- V5WSi2 in P-4, tetragonal: r²SCAN (remark: the magnetic order is undecided) largest site-resolved magnetic moment 0.19 μ_B, volume magnetization μ_0M 0.00 T, abs((N_↑ − N_↓)/(N_↑ + N_↓)) at E_F 3 %, energy gain of the FM state over the most stable alternative spin configuration 0.0 meV per magnetic atom
- indium(I) chloride in Cmcm, orthorhombic: r²SCAN calculated min. direct gap 1.54 eV
- Ni(BrO3)2 in P21: r2SCAN+U average volume per atom 14 Å3/atom
- SrCa2Sn3N6 in P-3m1, trigonal: r2SCAN+rVV10 average volume per atom 13 Å3/atom
- MgNb2N3 in P-31m, trigonal: r²SCAN magnetization M 0.0 μ_B/atom
- WC-type molybdenum phosphide (30-31): r²SCAN surface energy per unit area 2.3 J/m2
- RbPrSe4 in P4/nbm, tetragonal: r2SCAN+rVV10 (remark: 4f moments left out) magnetization M 0.0 μ_B/atom
- ReAsSe in Pmn21: r2SCAN+rVV10 shear modulus of elasticity 121 GPa, Young's modulus 289 GPa
- Mg3BeS4 in Pmn2_1, orthorhombic: HSE κ_L along a at 300 K (HSE06, BTE) 18.43 W/mK, κ_L along b at 300 K (BTE, HSE06) 17.38 W/mK, phonon thermal conductivity along c at 300 K from Boltzmann transport calculations with the HSE06 hybrid functional 19.78 W/mK, phonon mean free path at which the normalized cumulative κ_L reaches 0.5 (BTE with HSE06, T = 300 K) 99.2 nm, average lattice thermal conductivity without isotope scattering at 300 K from the Boltzmann transport equation using HSE06 19.21 W/mK, four-phonon scattering fraction for heat-carrying phonons at 300 K (BTE, HSE06) 8.6 %
- ottemannite Sn2S3 in Pnma: r2SCAN+rVV10 average volume per atom 24 Å3/atom; vs experiment: volume = 23.28 Å³/atom (diffraction)
- Ti3TaIn2 in P4/mmm, tetragonal: r²SCAN average volume per atom 19 Å3/atom
- Pb5Te4I in I4/m: r²SCAN average volume per atom 36 Å3/atom
- CsMoBr4 in P21/c: HSE calculated energy gap 3.3 eV
- SrAu4Zn in P-6m2, hexagonal: r²SCAN average volume per atom 21 Å3/atom
- LiSrO in P4/nmm, tetragonal: r2SCAN, for the best-conducting or the mean polarisation ħω at interband Im ε = 1 (best-conducting or mean polarization) 2.45 eV, ħω_p of the lowest plasmon (most conductive polarisation or polarisation average) 1.90 eV
- LiBePS4 in I-4: r2SCAN with the gap of HSE06, with independent particles largest principal static electronic refractive index n(0) 2.23, Wemple–DiDomenico oscillator energy 7.5 eV
- Ca2BN2Cl in R-3m, rhombohedral: r²SCAN bulk modulus 61 GPa
- Sc4BiS2 in Cmcm, orthorhombic: r²SCAN rms electron velocity at the Fermi level 3.09 10⁵ m/s, plasma frequency along the a axis 2.42 eV, plasma frequency for light polarized along b 2.07 eV, Drude plasma frequency for E ∥ c 1.77 eV
- diaspore (aluminum oxyhydroxide): HSE calculated energy gap 7.6 eV
- (OF2)(SF6) in P1, triclinic: r2SCAN+rVV10 shear modulus of elasticity 5 GPa, Young's modulus 13 GPa
- Th4Fe3H22 in P-43m, cubic: r²SCAN crystal density 6.77 g cm⁻³, E_coh 3.44 eV/atom
- LiCu2VSe4 in P-42m: HSE calculated energy gap 1.6 eV
- In4S5 in P-3m1, trigonal: GGA-PBEsol crystal density 5.15 g cm⁻³, formation energy with respect to competing phases 35 meV/atom, DOS at the Fermi level 0.22 per eV per atom
- yttrium scandate (111) in Ibca, orthorhombic: r²SCAN ionization potential (IP) 5.8 eV